Simulation summary

NaCoN [P21/c, monoclinic] by r²SCAN -> density 3.98 g/cm³, cohesive energy 3.63 eV/atom
Sr4Hf3O10 [I4/mmm, tetragonal] by r²SCAN -> density 7.05 g/cm³, energy above competing phases 30 meV/atom, cohesive energy 6.76 eV/atom
Li3FeSiO5 [C2, monoclinic] by PBE+U -> largest atomic moment 3.75 μB, magnetisation 0.00 T, lead of parallel spins over the best other order -189 meV per magnetic atom
BaNi2Ge2 [I4/mmm, tetragonal] by r²SCAN -> volume 20.3 Å³/atom
LuSb3O8 [C2, monoclinic] by HSE06 -> computed band gap 3.96 eV
Rh2HfSn [Fm-3m, cubic] by PBE -> net moment 0.00 μB/atom
BiCrF8 [C2/c, monoclinic] by r2SCAN+U -> volume 18.1 Å³/atom
KFeO3 [I4132, cubic] by r2SCAN+U -> energy of formation -1.26 eV/atom
K5NaO2Br2 [Amm2, orthorhombic] by r2SCAN+rVV10 -> energy of formation -1.54 eV/atom
ZnMnO3 [R3c, rhombohedral] by r2SCAN+U -> computed least direct gap 0.86 eV
gudmundite (FeSbS) by r²SCAN -> density 7.05 g/cm³, energy above competing phases 114 meV/atom, cohesive energy 3.64 eV/atom; vs lab value: density = 6.72 g/cm³ (gudmundite, measured on natural mineral)
Co2FeCl7 [C2/m, monoclinic] by r2SCAN+U -> density 3.03 g/cm³, energy above competing phases 15 meV/atom
La2RhSn4 [Amm2, orthorhombic] by r²SCAN -> density 7.49 g/cm³, energy above competing phases 29 meV/atom, cohesive energy 4.55 eV/atom, states at Fermi level 0.52 per eV per atom
U3O6F [P21/m, monoclinic] by r²SCAN -> largest atomic moment 1.68 μB, magnetisation 0.47 T, lead of parallel spins over the best other order 20 meV per magnetic atom
SrBiO3 [P21/c] by r²SCAN -> net moment 0.00 μB/atom
Ba2OsO5 [Cmcm, orthorhombic], treated as non-magnetic by PBE -> volume 17.3 Å³/atom
Li2Ag2In [P41212] by r²SCAN -> density 6.76 g/cm³, energy above competing phases 46 meV/atom, cohesive energy 2.47 eV/atom, states at Fermi level 0.36 per eV per atom
CuFeGe2O6 [C2/c, monoclinic] by r²SCAN -> largest atomic moment 3.77 μB, magnetisation 0.00 T, lead of parallel spins over the best other order -12 meV per magnetic atom
defect chalcopyrite ZnGa2Se4 by an optimally tuned hybrid (PBE-based) -> tuned share of exact exchange at short range 31.7 %, spread of the Wannier function that it's tuned on 2.44 Å²
Ni5Zr3Te6 [P31m], pH: 7 by a Pourbaix diagram (r2SCAN+rVV10, with tabulated energies of ions and oxides) -> driving force to decompose in water at pH 7 and 1.23 V 4.08 eV per atom, share of its atoms other than O and H that dissolve or leave as gas at pH 7 and 1.23 V 79 %, volume of the solids with oxygen that it turns into at pH 7 and 1.23 V, over its own 0.4
Hg7Ga11Ge7P25 [P1, triclinic] by r²SCAN -> energy of formation -0.22 eV/atom
Ca5Ti3F16 [F222, orthorhombic] by r²SCAN -> density 3.56 g/cm³, energy above competing phases 32 meV/atom, cohesive energy 5.45 eV/atom
PSBr7 [C2/m] by r2SCAN+D4 -> density 2.97 g/cm³, energy above competing phases 79 meV/atom
Cs3CuC4 [R-3m] by DD-r2SCANH with spin-orbit coupling -> computed band gap 5.22 eV
Ac2O2(NO3)I [Pc, monoclinic], treated as non-magnetic by r2SCAN+rVV10 -> volume 18.1 Å³/atom
HgP2 [P-3m1] by r2SCAN+D4 -> density 6.29 g/cm³, energy above competing phases 41 meV/atom
Mn3Co3SiP2 [P-6, hexagonal] by PBE -> largest atomic moment 2.76 μB, magnetisation 1.12 T, size of the spin polarisation at Fermi level 57 %, lead of parallel spins over the best other order 13 meV per magnetic atom
Na3PS4 [I-43m, cubic] by HSE06 -> computed least direct gap 3.33 eV; vs lab value: Na3PS4 (P-421c): band gap = 4.05 eV (powder, UV-vis diffuse reflectance)
HfCoGe [Pnma] by r²SCAN -> energy of formation -0.63 eV/atom
BaMgMnBi2 [P-3m1, trigonal] by r²SCAN -> energy of formation -0.65 eV/atom
LiCuSe [F-43m, cubic] by r²SCAN -> density 5.08 g/cm³, energy above competing phases 49 meV/atom, cohesive energy 3.41 eV/atom
Rb3NiO2(TeO3) [P-1, triclinic] by r²SCAN -> density 3.97 g/cm³, energy above competing phases 48 meV/atom, cohesive energy 3.78 eV/atom